Calculations on RhIrMnV [Pmmm, orthorhombic] ((001) biaxial strain, ε = +1.5%) with GGA-PBEsol (remark: doubtful) yield a V/N of 13 Å³/atom. Calculations on In2Ga2Co3 [R-3m, rhombohedral] with PET-OMat-S (machine-learned potential) yield a V/N of 15 Å³/atom. Calculations on NiCo3 [I4/mmm, tetragonal] with MEAM (force field) yield a V/N of 11 Å³/atom. With GGA-PBEsol, we obtain for V4O9 [Pnma, orthorhombic] (uniaxially strained by +1% along [010]) a V/N of 11 Å³/atom. Experimentally, unstrained V4O9 (Pnma) has a volume of 11.76 Å³/atom (diffraction). Calculations on Nb4Al3 [I4/mmm] (+3% biaxial strain in the (001) plane) with PET-OMat-S (machine-learned potential) yield a V/N of 18 Å³/atom. Calculations on alpha-Al4SiC4 (external pressure of 4.5 GPa) with PET-OMAD-S+D3(BJ) (machine-learned potential) yield a V/N of 11 Å³/atom. As measured, Al4SiC4 (P63mc) at ambient pressure has a volume of 11.20 Å³/atom (298 K, diffraction). Calculations on BiScO2 [R-3m, rhombohedral] with r²SCAN yield a V/N of 16 Å³/atom. With PET-OMat-S (machine-learned potential), we obtain for Al2CuIr2MnZr2 [Fmm2, orthorhombic] a V/N of 15 Å³/atom. With HISS, we obtain for CrMo2Mn6Si3 [C2/m] a V/N of 11 Å³/atom. Calculations on Cd3AuCa [I4mm, tetragonal] with PET-OMat-S (machine-learned potential) yield a V/N of 25 Å³/atom. With MACE-MPA-0 (machine-learned potential), we obtain for B20 iron monosilicide a V/N of 11 Å³/atom. With r2SCAN+D3(BJ), we obtain for Nb2Sn2PtS10 [P-3m1, trigonal] (external pressure of 2 GPa) a V/N of 20 Å³/atom. Calculations on PF3 (trifluorophosphine) [Ama2, orthorhombic] ((100) biaxial strain, ε = +0.75%) with r2SCAN+D3(BJ) yield a V/N of 16 Å³/atom. With r²SCAN, we obtain for In2Al4N3P3 [P3m1] a V/N of 17 Å³/atom. With HISS+SOC, we obtain for Ni4Re [I4/m, tetragonal] a V/N of 11 Å³/atom. Calculations on Ga2In2P3Sb [Cm, monoclinic] with SevenNet-0 (machine-learned potential) yield a V/N of 26 Å³/atom.